Simulation summary

compound  space group  system  method  volume [Å³/atom]  experimental value
rhombohedral KNbO3  R3m  -0.75% biaxial strain in the (0001) plane  LAK  13  unstrained KNbO3 (P4mm): volume 12.98 Å³/atom (diffraction)
epsilon-TiH2  I4/mmm  -  r²SCAN  7  volume 7.25 Å³/atom (diffraction)
InAl3  Pm-3m  -  PBEsol  19  -
body-centered cubic K  -  -0.8% biaxial strain in the (110) plane  PBE  64  unstrained K (Im-3m): volume 75.62 Å³/atom (diffraction)
GaInP2  P3m1  -  PW91  24  -
MoNbZrC2  R3m  -  PET-OMat-S (machine-learned potential)  13  -
PtLi  P-6m2  -  PBE  14  volume 13.62 Å³/atom (diffraction)
half-Heusler ZnLiN  -  -  PET-OMAD-S+D3(BJ) (machine-learned potential)  9  volume 9.67 Å³/atom (diffraction)